Calculations on Ta$_2$O$_5$ (Pmm2) (biaxial ε$_∥$ = +1.6%, (001) plane) with DFT-LDA yield an a of 3.874 Å, a cell length b of 7.359 Å, a unit-cell edge length c of 6.101 Å, a density ρ of 8.438 g/cm3, an average distance from each atom to its closest neighbor of 1.939 Å and a smallest first-neighbour distance of tantalum of 1.920 Å. In the lab, unstrained Ta2O5 (phase not stated) shows a density of 8.2 g/cm³ (printed as specific gravity).
Calculations on Fe$_7$CoPdNi$_5$ (P4mm) (biaxial ε$_∥$ = -1.5%, (001) plane) with GGA-PBEsol yield a density of states within about 0.4 eV of the Fermi energy of 0.933 states/eV per atom, a spin polarization near the Fermi level of -22.77 %, a maximum site-projected spin moment of 2.607 Bohr magnetons, an E$_{strain}$ of 3.657 meV per atom and a ⟨σ$_∥$⟩ (tension positive) of -3.465 GPa.
Calculations on YGa$_3$ (Pm$\bar{3}$m) with DFT-LDA (remark: doubtful) yield an average electron speed at the Fermi level of 6.475 10⁵ m/s.
Calculations on FeC$_2$N$_2$S$_2$ (C2/m) with GGA-PBEsol yield a maximum site-projected spin moment of 3.334 Bohr magnetons. Measurements on it find an ordered moment of 4.95 μB (for Fe, 10 K, neutron powder diffraction).
Calculations on Bi2AlFeO6 (R3) with GGA-PBEsol (remark: not the ground state) yield a formation energy of -1.72 eV per atom.
With PBE+D3(BJ), we obtain for ZrSnTe$_4$ (P3m1) an a of 4.003 Å, a unit-cell edge length c of 13.09 Å, a density ρ of 6.585 g/cm3, an average distance from each atom to its closest neighbor of 2.921 Å, a smallest first-neighbour distance of tellurium of 2.907 Å and a maximum first-shell Te–neighbour separation r$_{max}$ of 2.942 Å.
With GGA-PBEsol, we obtain for Nb$_2$W$_3$C$_2$N$_3$ (P$\bar{6}$m2) (biaxial ε$_∥$ = -1%, (0001) plane) a density of states within about 0.2 eV of the Fermi energy of 0.270 states/eV per atom.
Calculations on CoNi (P63/mmc) (on the lattice of CoCu) with WC yield a net magnetization of 1.19 Bohr magnetons per atom. Experiment gives unstrained CoNi (alloy, Fm-3m) a saturation moment per atom of 1.235 μB (magnetic induction).